Simulation summary

Q: What does PBE+D3 give for wurtzite InP [P6_3mc] (-1% (11-20) biaxial strain)?
A: The hole mass (harmonic mean over directions) is 0.164 m_e.
Experimentally, InP (P63mc) has a hole mass of 0.25 m_e (nanostructure, in the basal plane, magneto-photoluminescence up to 29 T).

Q: What does revPBE give for tetragonal Tl2NiZrTe4 [I-42m]?
A: The density of states within about 0.2 eV of the Fermi level is 0.738 states/eV per atom, the spin polarisation near the Fermi level is -30.16 % and the largest spin moment on one atom is 0.767 μB.

Q: What does PBE give for monoclinic TaVS5 [Pm] (at 9 GPa)?
A: The density of states within about 0.2 eV of the Fermi level is 0.382 states/eV per atom.

Task: estimate the PBEsol result for orthorhombic ZrNbAu2 [Amm2] (remark: doubtful: it includes the strain energy of another functional's geometry).
Answer: energy of formation -0.25 eV per atom

Task: estimate the PBEsol result for hexagonal Mo3NbS8 [P-6m2].
Answer: density of states within about 0.4 eV of the Fermi level 0.200 states/eV per atom

Task: estimate the PBEsol result for hexagonal Mo3Ni3Ge2Si [P-6].
Answer: volume 13.0 Å³ per atom

Task: estimate the GW (G₀W₀@PBE) result for hexagonal WS2 [P6_3/mmc] (+3% (0001) biaxial strain).
Answer: calculated band gap 1.09 eV
In the lab, WS2 (layered van der Waals crystal, P63/mmc) shows a band gap of 1.4 eV (300 K, ionic liquid-gated ambipolar transistor transfer curves).

Task: estimate the PBE result for orthorhombic GeTiSe4 [Cmmm].
Answer: energy of formation -0.45 eV per atom

Q: What does PBEsol give for tetragonal SnPbGe2 [P-4m2] (-1% uniaxial deformation along [001]) (remark: doubtful: the k-mesh, or the interpolation on it, may be too coarse)?
A: The density of states at the Fermi level is 0.106 states/eV per atom.

Task: estimate the r²SCAN result for rhombohedral Sn3SiO8 [R-3] (+1% uniaxial deformation along [11-20]) (remark: doubtful).
Answer: hole mass (harmonic mean over directions) 2.163 m_e

Q: What does PBEsol give for tetragonal CaBaZr2O6 [P4/mmm]?
A: The volume is 14.2 Å³ per atom.

Q: What does MACE-MPA-0 (machine-learned potential) give for cubic Mg2Ni [Fm-3m]?
A: The volume is 19.6 Å³ per atom.
Measurements on Mg2Ni (P6222) find a volume of 17.17 Å³/atom (diffraction).

Task: estimate the r2SCAN+rVV10 result for trigonal WMo3S7Se [P3m1] (+2% equibiaxial strain in (0001), other strain components zero) (remark: doubtful: the gap is so narrow that the bands may be inverted).
Answer: hole mass (harmonic mean over directions) 0.890 m_e

Task: estimate the GFN1-xTB (tight binding) result for ZrWS2 [Pmm2] (-3% uniaxial strain along [010]) (remark: doubtful: it relaxed to a cell whose proportions differ from the given one's by over 8%).
Answer: volume 18.5 Å³ per atom

Task: estimate the r²SCAN result for orthorhombic ZrTaSi2 [Pmm2] (at 2.5 GPa).
Answer: volume 16.5 Å³ per atom

Q: What does PBE give for hexagonal Pd6GeSi2 [P-6] (-3% (0001) biaxial strain)?
A: The strain normal to the (0001) plane is 4.849 %.

Q: What does PBE give for orthorhombic PbSnO3 [Amm2]?
A: The calculated smallest direct gap is 1.747 eV.
In the lab, PbSnO3 (Fd-3m) shows a band gap of 2.8 eV (powder, UV-vis diffuse reflectance).

Task: estimate the PET-MAD-S 1.6 (machine-learned potential) result for orthorhombic PdAuSn8 [C222].
Answer: bulk modulus 54 GPa

Task: estimate the PBE result for TbFe4B4 [P42/n].
Answer: energy of formation -0.48 eV per atom

Task: estimate the PET-OMat-S (machine-learned potential) result for rhombohedral Cd3Mg4S4Se3 [R3m] (+1.2% (11-20) biaxial strain).
Answer: energy relative to the unstrained cell 1.918 meV/atom and mean in-plane stress, positive in tension 0.977 GPa

Task: estimate the HSE06@PBE result for cubic BaSrHf2O6 [Fm-3m] (remark: doubtful: the cell's symmetry or starting geometry may have kept it from a lower structure).
Answer: calculated smallest direct gap 5.438 eV

Task: estimate the MACE-MPA-0 (machine-learned potential) result for TaPtGe [P4/nmm].
Answer: energy of formation -0.35 eV per atom

Q: What does PBE give for monoclinic GeSiN2O [Cm] (-0.75% (001) biaxial strain)?
A: The lattice constant a is 5.628 Å, the lattice constant b is 9.099 Å, the lattice constant c is 5.044 Å, the density is 3.722 g/cm³, the mean distance to the nearest neighbour is 1.717 Å and the shortest distance from O to its first shell of neighbours is 1.641 Å.

Q: What does MACE-MPA-0 (machine-learned potential) give for trigonal AgCu2Sb [P3m1] (-1.5% uniaxial deformation along [11-20])?
A: The volume is 17.7 Å³ per atom.

Q: What does LAK give for rhombohedral Zn5S4Se [R3m]?
A: The mean electron mass is 0.21 electron masses.

Q: What does MACE-MPA-0 (machine-learned potential) give for rhombohedral Sc3GaO6 [R3] (+1.2% uniaxial deformation along [1-100])?
A: The volume is 11.5 Å³ per atom.

Task: estimate the HSE06 result for cubic Na2YAuCl6 [Fm-3m].
Answer: calculated smallest direct gap 3.718 eV

Task: estimate the PBEsol result for monoclinic InGa4N3Sb2 [Cm].
Answer: density 6.162 g/cm³, mean distance to the nearest neighbour 2.110 Å, lattice constant a 11.01 Å, lattice constant b 3.247 Å, lattice constant c 11.07 Å and β of the conventional cell 112.3 °

Task: estimate the LAK result for ScInGa2O6 [P-3m1].
Answer: hole mass (harmonic mean over directions) 2.401 m_e

Task: estimate the PBEsol result for ScNbSn4 [F222].
Answer: volume 21.2 Å³ per atom

Q: What does r²SCAN give for tetragonal RbKFe2F6 [P4/mmm]?
A: The net moment is 0.00 μB per atom.

Task: estimate the PET-OMat-S (machine-learned potential) result for orthorhombic GaB2AsSb2 [Imm2].
Answer: energy of formation 0.18 eV per atom